Computed values

When Cu(NO3)2 [P-1] is calculated with r2SCAN+rVV10, the shear modulus is 21.0 GPa, the modulus of elasticity in tension is 53.0 GPa, the transverse contraction ratio is 0.26, the theoretical density is 3.32 g/cm^3, the hydrostatic bulk modulus is 32.5 GPa and the AU is 2.5. When M-yttrium orthotantalate is calculated with r2SCAN meta-GGA, the shear modulus is 76.9 GPa, the modulus of elasticity in tension is 199 GPa, the transverse contraction ratio is 0.30, the theoretical density is 7.53 g/cm^3, the hydrostatic bulk modulus is 161 GPa and the AU is 0.30. Measurements on YTaO4 (P2/c) find a Young's modulus of 182 GPa (film, nanoindentation). Measurements on YTaO4 (phase not stated) find a density of 7.5 g/cm³ (Nb-activated phosphor).